DFT results

When AcLuSe₃ [#63] is calculated with DFT (PBEsol), the average electron effective mass is 0.46 m_e.

We ran DFT (PBEsol) on CaYPS [#160] and found that its E_form is -1.87 eV/atom.

When Mn2CdZnO4 [I-42m] is calculated with DFT (PBEsol) (remark: not the ground state), the min. optical phonon freq. at Γ (imag. as negative) is 84.10 cm-1.

We ran HSE06 hybrid DFT on HfZrO [P3m1] (+1.2% shear strain between [0001] and [1-100]) and found that its density of states within about 0.2 eV of the Fermi energy is 0.210 states/eV per atom and its average Fermi velocity is 7.172 10⁵ m/s.

When AuAlSSe [#24] (fixed AgAlSSe cell) is calculated with HSE06 hybrid DFT, the calculated VBM–CBM gap is 1.54 eV.

We ran r2SCAN meta-GGA on Cs₂AgSb [#63] (remark: doubtful) and found that its average electron effective mass is 0.47 m_e.

We ran SevenNet-l3i5 (machine-learned potential) on CaZnSi [#109] and found that its E_form is -0.44 eV/atom.

We ran r2SCAN meta-GGA on BeCd₃Se₂Te₂ [#25] (fixed BeMg₃Se₂Te₂ cell) and found that its average nearest-neighbor distance ⟨dNN⟩ is 2.559 Å and its average distance from the Cd site to its 4 nearest neighbors is 2.682 Å.

When In3BN4 [P-43m] is calculated with r2SCAN meta-GGA, the atomic volume is 12.5 Å³/atom.

When Zn₂Be₃Te₅ [#119] is calculated with r2SCAN+rVV10 (remark: doubtful: it includes the strain energy of another functional's geometry), the E_form is -0.47 eV/atom.

When NaLiSrBr₄ [#8] is calculated with DFT (PBEsol), the Debye characteristic temperature from elastic data is 128.2 K.

When NbTi₂C₂N [#156] (fixed HfTi₂C₂N cell) is calculated with HSE12+SOC, the calculated VBM–CBM gap is 0.00 eV.

We ran HSE06 hybrid DFT on Nb₄Rh₄SbP₃ [#215] and found that its E_form is -0.56 eV/atom.

When Sr₂SnPbSi [#6] (+2.4% biaxial strain in (010), no Poisson relaxation) is calculated with HSE06 hybrid DFT, the min. optical phonon freq. at Γ (imag. as negative) is 48.42 cm-1.

When Na2Li2SnO4 [C2/m] is calculated with DFT-LDA (remark: doubtful), the hole effective mass mh* harmonically averaged over directions is 1.567 m_e.

When SiSn [#186] (+2% biaxial strain in (0001), no Poisson relaxation) is calculated with GFN1-xTB (tight binding) (remark: without LO-TO splitting), the highest Γ-point phonon frequency is 344 cm-1.

We ran MACE-MPA-0 (machine-learned potential) on RhGeO₄ [#65] and found that its E_form is -1.27 eV/atom.

We ran DFT (PBEsol) on Ta₃NbRu₂ [#38] and found that its isotropic aggregate VP is 4.915 km s⁻¹, its speed of sound (shear waves, polycrystal) is 2.257 km s⁻¹ and its Debye characteristic temperature from elastic data is 299.3 K.

We ran LC-ωPBE on Ra₃Sr₃Te₂O₄ [#2] and found that its calculated VBM–CBM gap is 7.18 eV.

When Sr4YSc7O16 [Pm] (at 2 GPa) is calculated with r2SCAN meta-GGA, the calculated direct gap Eg,dir is 4.040 eV.

When Sr₃In₄O₉ [#146] is calculated with r2SCAN meta-GGA (remark: doubtful), the hole effective mass mh* harmonically averaged over directions is 1.914 m_e.

When TaNb₂HfN₄ [#25] is calculated with PET-OMAD-S (machine-learned potential), the G_Hill is 185.2 GPa, the Young's modulus (Voigt–Reuss–Hill average) is 457.5 GPa, the Poisson's ratio from the Hill-averaged bulk and shear moduli is 0.235, the isotropic aggregate VP is 6.832 km s⁻¹, the speed of sound (shear waves, polycrystal) is 4.020 km s⁻¹ and the Debye characteristic temperature from elastic data is 598.4 K.

When o-MAX TiMo₂AlC₂ is calculated with HSE06 hybrid DFT (remark: doubtful: it includes the strain energy of another functional's geometry), the E_form is -0.54 eV/atom.

When cubic BAs [F-43m] is calculated with rev-vdW-DF2, the atomic volume is 13.9 Å³/atom. Measurements on BAs (F-43m) find a volume of 13.63 Å³/atom (diffraction).